Simulation summary

## PdCoFe2 (space group P4/mmm, tetragonal), uniaxially strained by +0.8% along [100]
GGA-PBE results
net magnetization: 1.94 Bohr magnetons per atom

## In2Ni3Cu (space group P-6m2, hexagonal), +0.5% (0001) biaxial strain
GGA-PBEsol results
length of lattice vector a: 5.111 Å
length of lattice vector c: 4.106 Å
mass density: 8.388 g/cm3
average nearest-neighbour interatomic distance: 2.491 Å
minimum first-shell distance around In: 2.556 Å
largest In–ligand distance in the first coordination shell: 2.566 Å

## elpasolite cesium sodium yttrium fluoride (space group Fm-3m, cubic)
WC results
remark: doubtful
hole effective mass mh* harmonically averaged over directions: 5.769 m_0

## tetragonal copper mercury iodide
GGA-PBE results
cell volume per atom: 34.9 Å³/atom
experiment: volume 32.45 Å³/atom (diffraction)